| formula | space group | case | measured | theory | remark | result |
|---|---|---|---|---|---|---|
| ordered Ba0.5Sr0.5Zr0.5Ti0.5O3 | F-43m | +2% equibiaxial strain in (001), other strain components zero | - | r²SCAN | - | theoretical smallest direct gap 2.695 eV |
| PtPd2Ni | Pmm2 | - | - | PBE | - | density of states within about 0.2 eV of the Fermi energy 1.570 states/eV per atom; Fermi-surface average of vF 2.521 10⁵ m/s; degree of spin polarisation around EF -45.19 %; largest single-site spin moment (m_max) 0.866 μ_B |
| HfSnS3Se | Cm | +2% (001) biaxial strain | - | PBE+D3(BJ) | - | lattice parameter a 13.48 angstrom; unit-cell parameter b 3.738 angstrom; c lattice constant 6.410 angstrom; theoretical density 5.505 g/cm3; mean nearest-neighbour distance 2.578 angstrom; shortest bond length from S to its first coordination sphere 2.539 angstrom |
| Mg3Cu5O8 | Pm | - | - | PBEsol | doubtful: it includes the strain energy of another functional's geometry | ΔHf -1.3 eV per atom |
| MnZn3 | P4/mmm | -0.8% (001) biaxial strain | unstrained MnZn3 (α): ordered moment = 2.5 μB (for Mn, neutron diffraction) | LDA | - | density of states within about 0.4 eV of the Fermi energy 0.404 states/eV per atom; largest single-site spin moment (m_max) 2.842 μ_B; strain energy per atom 0.826 meV per atom; mean in-plane stress (negative in compression) -1.274 GPa |
| anatase HfO2 | - | - | HfO2 (monoclinic, P21/c): band gap = 5.7 eV | r²SCAN | - | theoretical band-gap energy 5.1 eV |
| ordered SrHf0.5Ti0.5O3 | Fm-3m | -2% (001) biaxial strain | - | PBEsol | doubtful | strain energy per atom 13.94 meV per atom |
| SbNbC2 | - | 2D sheet, uniaxially strained in-plane by +2.4%, normal to a shortest lattice vector | - | PBEsol | - | hole eff. mass (directional harmonic avg.) 0.687 m_0; strain energy per atom 5.650 meV per atom; σ2D (uniaxial, tensile positive) 3.118 N/m |
| Ag2AuAl | P3m1 | pressurized to 2.5 GPa | - | MACE-MPA-0 (machine-learned potential) | - | volume 17 Å³ per atom |
| Sc2ZnSi | P4/mmm | at 1.5 GPa | - | PBEsol | - | density of states within about 0.2 eV of the Fermi energy 0.665 states/eV per atom; Fermi-surface average of vF 2.944 10⁵ m/s |
| antiperovskite Ti3AlN | - | - | - | PBEsol | without LO-TO splitting | highest phonon wavenumber at q = 0 (without LO–TO splitting) 660 cm⁻¹ |
| Ga6AlP2As5 | Cm | - | - | MS2 | doubtful: it includes the strain energy of another functional's geometry | ΔHf -0.4 eV per atom |
| Sn3SiO8 | C2 | on the lattice of SiGe3O8 | - | r²SCAN | - | average electron effective mass 0.39 m_0 |
| PbSnO3 | Amm2 | - | PbSnO3 (Fd-3m): band gap = 2.8 eV (powder, UV-vis diffuse reflectance) | B3LYP | - | theoretical band-gap energy 2.8 eV |
| Na2VO3 | Cmc21 | - | - | PET-OMat-S (machine-learned potential) | - | volume 15 Å³ per atom |
| 2H-NbS2 | P63/mmc | in the NbSe2 lattice | - | LDA | - | density of states within about 0.2 eV of the Fermi energy 0.950 states/eV per atom |
| FeB-type HfSi | - | +0.5% uniaxial deformation along [100] | - | PBE | - | maximum first-shell bond length around hafnium 2.902 angstrom; mean lateral strain ε_lat -0.145 % |
| gamma-Li3PO4 | - | -3% (001) biaxial strain | - | PBEsol | - | maximum first-shell bond length around oxygen 1.551 angstrom; out-of-plane strain normal to (001) 2.281 % |
| MnSi | P63/mmc | - | MnSi (cubic B20, P213): ordered moment = 0.4 μB (for Mn, 0 K) | SCAN | - | density of states within about 0.2 eV of the Fermi energy 0.347 states/eV per atom; Fermi-surface average of vF 5.899 10⁵ m/s; degree of spin polarisation around EF 9.44 %; largest single-site spin moment (m_max) 3.192 μ_B |
| ordered Sn0.5Ge0.5OSe | Cmmm | - | - | LDA | - | density of states within about 0.2 eV of the Fermi energy 0.424 states/eV per atom |
| CeFeCoP2 | I-4m2 | - | - | PET-OMat-S (machine-learned potential) | - | volume 15 Å³ per atom |
| AgCuAl3 | P3m1 | - | - | PET-OMat-S (machine-learned potential) | - | isotropic shear modulus μ (Hill approximation) 20.73 GPa; polycrystalline Young's modulus (Hill) 57.67 GPa; elastic constant C11 131.0 GPa; elastic constant C12 81.65 GPa; elastic constant C13 56.29 GPa; elastic constant C33 144.3 GPa |
| Ti5C2N3 | I4/mmm | - | - | PET-OMat-S (machine-learned potential) | - | compression modulus 251 GPa |
| TiCrN2 | P4/mmm | +2.4% (110) biaxial strain | - | LDA | - | total magnetic moment per atom 0.6 Bohr magnetons per atom |
| A15 V3Ge | Pm-3n | - | volume = 13.55 Å³/atom (diffraction) | PBEsol | - | volume 13 Å³ per atom |
| ordered MoS1.5Se0.5 | P-3m1 | - | - | PBE | doubtful: it includes the strain energy of another functional's geometry | energy per atom referenced to the P3m1 atomic arrangement 0.789 meV per atom |
| BaSr2Hf3O9 | P-3m1 | - | - | PBEsol | - | volume 14 Å³ per atom |
| HfMoWTiO8 | Pmmm | +2% biaxial strain in the (100) plane, other dimensions held | - | PBE | - | mean nearest-neighbour distance 2.038 angstrom; shortest bond length from Mo to its first coordination sphere 2.075 angstrom; maximum first-shell bond length around molybdenum 2.121 angstrom |
| CuNiSn | I4/mmm | on the lattice of CuAuSn | - | WC+SOC | - | density of states within about 0.2 eV of the Fermi energy 0.743 states/eV per atom |
| MgMn7O8 | Cm | - | - | PBE+U | - | total magnetic moment per atom 0.3 Bohr magnetons per atom |
| W2MoO9 | Cmmm | -1% (010) biaxial strain | - | vdW-DF-cx | - | strain energy per atom 4.769 meV per atom; mean in-plane stress (negative in compression) -5.137 GPa |
| chalcopyrite LiGaSe2 | - | - | - | PBEsol | - | ΔHf -0.9 eV per atom |